DFT results

With BLYP, we obtain for the (11-20) surface of Ru2Co in P-6m2 (7.9 Å film) a density of states within about 0.2 eV of the Fermi level of 1.468 states/eV per atom, a spin polarisation near the Fermi level of -17.28 % and a largest spin moment on one atom of 1.664 μB. Calculations on the (11-20) surface of MgBe2Zn2S5 in R3m (5.5 Å film) with N12-SX yield an ionization energy of 6.7 eV. With r²SCAN, we obtain for the (100) surface of cobalt digermanide in C2/m (7.2 Å film) a work function of 4.7 eV. With PBEsol, we obtain for TaW2Mo4 in Cm (remark: without LO-TO splitting) a highest zone-center phonon of 270 cm⁻¹. Calculations on the (100) surface of MgGa2Al2 in I4/mmm (4.1 Å film) with PBEsol yield a surface energy of 0.9 J/m². Calculations on Te substituting for In in delafossite AgInO2 in R-3m (1 in 7) with r²SCAN (remark: doubtful) yield a substitution energy of 4.0 eV. With rVV10, we obtain for a 2D form of thallium(III) oxychloride in Pmmn (1 layer) a cleavage energy of 0.3 J/m². With MS1, we obtain for a 2D form of TiMoSe4 in C2/m (1 layer) a work function of 5.7 eV. With HSE06, we obtain for the (110) surface of orthorhombic iridium monosilicide (5.6 Å film) a work function of 4.8 eV. In the lab, IrSi (Pnma) shows a work function of 5.08 eV (photoemission in UHV). Calculations on an Ir_Al center in w-aluminium nitride (1 in 24) with r2SCAN+D3(BJ)-ATM (remark: doubtful: the cell isn't fully relaxed) yield a net spin moment of the cell of 2 μB and a largest spin moment on one atom of 0.918 μB. With HSE06, we obtain for a neutral V_Cu center (next to 8 Al and 3 Co) in RuCoCu2Al6 in P3m1 (30-atom cell, from the pure elements) (remark: doubtful: it includes the strain energy of another functional's geometry) a formation energy of 1.3 eV. Calculations on a Ge_Sn center in LaIr2SnSb in Cmme (1 in 6) with r²SCAN yield a density of states within about 0.4 eV of the Fermi level of 0.566 states/eV per atom. With AM05, we obtain for Ba3Rh in Cmcm (remark: doubtful: it includes the strain energy of another functional's geometry) a formation energy of -0.1 eV per atom. Calculations on the (11-20) surface of FeCo2Ni in R3m (7.4 Å film) with HSE06 (remark: doubtful: the run may have ended in a false, metastable or unconverged electronic or spin state) yield a magnetic moment of 1.9 μB per atom. With vdW-DF3-opt2, we obtain for rock-salt AlP in Fm-3m (remark: doubtful) a density of states within about 0.4 eV of the Fermi level of 0.320 states/eV per atom. With HSE06, we obtain for the (010) surface of SrSbS2I in P2_1/m (7.9 Å film) a computed smallest direct gap of 2.658 eV. Calculations on a sheet of Sb3AsS6 with PBEsol yield a lattice constant a of 3.736 Å, a lattice constant b of 9.942 Å and a height between the outermost atoms of 5.313 Å. With EAM (force field), we obtain for Co5Cu2 in Immm a lowest optical phonon at the zone centre (negative if imaginary) of 70.21 cm⁻¹. Calculations on MoGeSi in P4/nmm with r²SCAN yield a volume of 15 Å³ per atom. Calculations on a Ru_Si center in tribarium silicate in I4/mcm (1 in 4) with evGW@r2SCAN yield a computed widest gap near the Fermi level of 2.630 eV and a computed gap between filled and empty levels of 2.630 eV. Calculations on the (110) surface of Rb2TeO2F4 in C2/m (15.6 Å film) with r2SCAN+D4 yield an electron affinity of 2.0 eV. With MACE-MPA-0 (machine-learned potential), we obtain for a neutral V_Sr center in SrAgIn2 in Cmcm (32-atom cell, from the pure elements) a formation energy of 1.9 eV. With r²SCAN, we obtain for the (100) surface of β-silyl rubidium (13.8 Å film) a distance between the film's outermost nuclei of 12.92 Å and a shortest distance between two atoms of 1.529 Å. Calculations on PtPd2Ge4 in R-3m with PET-MAD-S 1.6 (machine-learned potential) (remark: without LO-TO splitting) yield a highest zone-center phonon of 220 cm⁻¹. With r2SCAN+SOC, we obtain for the (010) surface of Nb5Te in Cmmm (6.9 Å film) (remark: doubtful: it includes the strain energy of another functional's geometry) a surface energy of 2.9 J/m². With r²SCAN, we obtain for the (111) surface of Ti6In2O in Fm-3m (14.3 Å film) a mean distance to the nearest neighbour of 2.304 Å, a distance between the film's outermost nuclei of 12.67 Å and a shortest distance between two atoms of 2.081 Å. With DD-r2SCANH, we obtain for a Ni_Sc center (site 1 of 2) in Y3ScO6 in R-3 (1 in 4) (remark: doubtful) a computed widest gap near the Fermi level of 5.024 eV. Calculations on the (010) surface of Yb2OS2 in P2_1/c (13.4 Å film) with PBEsol (remark: 4f levels left out) yield an ionization energy of 5.8 eV. Calculations on a 2D form of NbWS4 in Cm (2 layers) with r2SCAN+D3(BJ) yield a mean distance to the nearest neighbour of 2.417 Å, a height between the outermost atoms of 9.188 Å and a mean spacing of the layers of 6.058 Å. With r2SCAN+SOC, we obtain for the (10-10) surface of Mg3Y2Cu in P63/mmc (10.2 Å film) (remark: doubtful: it includes the strain energy of another functional's geometry) a surface energy of 1.0 J/m². Calculations on Ba3SrCu2O6 in C2 with PBEsol (remark: doubtful: it relaxed to a cell whose proportions differ from the given one's by over 8%) yield an energy of mixing from Ba2CuO3 and Sr2CuO3 in the Immm structure of 13.30 meV/atom. Calculations on the (11-20) surface of Co3NiCu3 in R3m (3.7 Å film) with PBEsol yield a magnetic moment of 0.9 μB per atom.